{"compound": "Mn2Te3O8", "space_group": "C2/c", "system": "(100) surface", "method": "r2SCAN+U", "surface energy [J/m^2]": 0.45}
{"compound": "tetragonal FeTiTaO6", "space_group": "P4_2nm", "method": "r2SCAN+U", "largest site-resolved magnetic moment [μ_B]": 4.02, "μ0M [T]": 0.00, "min(E_non-FM) − EFM [meV per magnetic atom]": -7}
{"compound": "orthorhombic germanium(II) sulfide", "method": "HSE06+D3", "cell volume per atom [Å³/atom]": 21.2, "experimental value": "volume = 20.48 Å³/atom (diffraction)"}
{"compound": "tetragonal ordered Hg0.2Cd0.4Zn0.4Se", "space_group": "I-4m2", "method": "HSE06", "computed minimum direct energy gap [eV]": 1.23}
{"compound": "orthorhombic BaAg2Te2", "space_group": "Pnma", "method": "the Wannier-Mott model (on r2SCAN's masses and permittivity)", "Wannier-Mott exciton binding energy [eV]": 0.026, "Wannier-Mott exciton radius [angstrom]": 31.0}
{"compound": "orthorhombic Ba2IrO5", "space_group": "Pnma", "method": "r2SCAN", "largest site-resolved magnetic moment [μ_B]": 1.02, "μ0M [T]": 0.00, "min(E_non-FM) − EFM [meV per magnetic atom]": -61}
{"compound": "rhombohedral Mg8Au6Al(0001) surface", "space_group": "R-3", "method": "r2SCAN", "surface energy [J/m^2]": 0.89}
{"compound": "hexagonal Ti5CuGa3", "space_group": "P6_3/mcm", "system": "wavelength: 555, thickness: 200", "method": "PBEsol, for the best-conducting or the mean polarisation", "remark": "above a zero of ε1 at 1.77 eV that is too damped to count", "lowest plasmon energy for the electric field along the most conductive direction or averaged over directions [eV]": 16.33}
{"compound": "orthorhombic YScSe3", "space_group": "Pnma", "method": "r2SCAN", "net spin moment [μB/atom]": 0.00}
{"compound": "Fe2Co4GaSi", "space_group": "R-3m", "method": "r2SCAN", "average Co 2p3/2 screening shift [eV]": 0.06}
{"compound": "monoclinic SrCoRuO5", "space_group": "P2_1/c", "method": "r2SCAN", "modulus of elasticity in shear [GPa]": 59, "Young's modulus [GPa]": 152}
{"compound": "pseudocubic cadmium indium selenide", "method": "r2SCAN+rVV10", "density [g cm⁻³]": 5.46, "formation energy ΔEcp relative to the most competing phases [meV/atom]": -21, "cohesive energy per atom [eV atom⁻¹]": 3.20, "experimental value": "density = 5.54 g/cm³ (direct experimental density, not x-ray)"}
{"compound": "orthorhombic LaZn2", "space_group": "Imma", "method": "r2SCAN", "phonon-limited resistivity at 300 K along the most conductive direction (r2SCAN) [μΩ-cm]": 79.42, "ratio of the largest to the smallest principal resistivity calculated with r2SCAN": 1.05, "ρph(77 K) from Ziman's formula with r2SCAN [μΩ-cm]": 17.33, "r2SCAN phonon-limited TCR at 300 K [% per K]": 0.343, "electron transport lifetime τtr at 300 K (Drude model, r2SCAN) [fs]": 4.4, "intraband plasma energy at the r2SCAN level [eV]": 3.70}
{"compound": "In6MoO12", "space_group": "R-3", "method": "r2SCAN", "density [g cm⁻³]": 6.94, "formation energy ΔEcp relative to the most competing phases [meV/atom]": 32, "cohesive energy per atom [eV atom⁻¹]": 4.72}
{"compound": "chalcopyrite BeSnP2", "method": "HSE06", "computed minimum direct energy gap [eV]": 1.74, "computed band gap with SOC [eV]": 1.59}
{"compound": "tetragonal RbLiZnO2", "space_group": "I-4m2", "method": "r2SCAN+rVV10", "r2SCAN-BTE phonon thermal conductivity at 300 K, maximised over all directions [W/m·K]": 5.72, "κ_lat of a polycrystal with 50 nm grains normalised to the single-crystal value (vdW-corrected r2SCAN, T = 300 K) [%]": 77.6}